Zn2CdO3 in Cmc21 by DFT-HSE06 -> mean atomic volume 13.2 A^3/atom
orthorhombic TlI3 in Pnma, #62 by DFT-HSE06 -> mean atomic volume 43.3 A^3/atom
cubic AlSrO3 in Pm-3m, #221 by r2SCAN-L -> mean atomic volume 11.0 A^3/atom
trigonal VMoC2 in P-3m1, #164 by DFT-PBEsol -> mean atomic volume 9.7 A^3/atom
orthorhombic Rh2LaSi2 in Fmmm, #69 by DFT-r2SCAN -> mean atomic volume 17.6 A^3/atom
tetragonal WMoNb2O10 in P-4m2, #115 by WC -> mean atomic volume 13.9 A^3/atom
monoclinic Zn2Ba2PAsO in Cm, #8 by DFT-r2SCAN -> mean atomic volume 22.1 A^3/atom
tetragonal CuTiZr2 in P4/mmm, #123 by r2SCAN+D3(BJ)-ATM -> mean atomic volume 18.5 A^3/atom
monoclinic GaAlTi3 in Cm, #8 by PET-OMat-S (machine-learned potential) -> mean atomic volume 16.4 A^3/atom
Sc8Te3Se5 in Imm2 by DFT-r2SCAN -> mean atomic volume 22.4 A^3/atom
trigonal ZnLiNaTe2 in P3m1, #156 by PET-MAD-S 1.6 (machine-learned potential) -> mean atomic volume 26.0 A^3/atom
Co2B in I4/mcm by DFT-PBEsol -> mean atomic volume 8.4 A^3/atom; vs experiment: volume = 8.85 Å³/atom (diffraction)
YAgSe2 in P212121 by DFT-HSE06 -> mean atomic volume 25.0 A^3/atom
triclinic ZrS2I2 in P-1, #2 by rev-vdW-DF2 -> mean atomic volume 30.4 A^3/atom
Ag4In in R-3m by PET-OMat-S (machine-learned potential) -> mean atomic volume 19.2 A^3/atom
AlTe in C2/m by rev-vdW-DF2 -> mean atomic volume 31.4 A^3/atom
μ-Ni7Nb6 by SevenNet-0 (machine-learned potential) -> mean atomic volume 14.0 A^3/atom
monoclinic NiRu4Ge5 in C2/m, #12 by DFT-PBEsol -> mean atomic volume 13.4 A^3/atom
Au2Cu2SnSb in I4mm by PET-MAD-S 1.6 (machine-learned potential) -> mean atomic volume 18.5 A^3/atom
InGaTe3 in P21/c by DFT-PBEsol -> mean atomic volume 32.9 A^3/atom
tetragonal Ni5FeAs in P4/mmm, #123 by DFT-PBEsol -> mean atomic volume 11.7 A^3/atom
orthorhombic AgRu5Y6 in Immm, #71 by PET-MAD-S 1.6 (machine-learned potential) -> mean atomic volume 20.0 A^3/atom
TaMo7W in Imm2 by DFT-PBEsol -> mean atomic volume 15.6 A^3/atom
In2GaP3 in C2/m by DFT-HSE06 -> mean atomic volume 19.3 A^3/atom